r2SCAN meta-GGA run on LuScS2 [P4/mmm] finished: cell volume per atom = 19 A^3/atom
r2SCAN+rVV10 run on SrZn2Sb2 [P-3m1] finished: cell volume per atom = 27 A^3/atom [measured: volume 27.06 Å³/atom (diffraction)]
r2SCAN meta-GGA run on NiHfSe2 [P3m1] finished: cell volume per atom = 22 A^3/atom
r2SCAN+rVV10 run on Ca3PbSe4 [I4/mmm] finished: cell volume per atom = 27 A^3/atom
r2SCAN+rVV10 run on BaAg2Se2 [P63/mmc] finished: cell volume per atom = 26 A^3/atom
HSE06 hybrid DFT run on InTiTaO6 [Pc] finished: cell volume per atom = 11 A^3/atom
r2SCAN meta-GGA run on TiW2C3 [R3m] finished: cell volume per atom = 10 A^3/atom
r2SCAN meta-GGA run on Rb7CaLu6F27 [Imm2] finished: cell volume per atom = 20 A^3/atom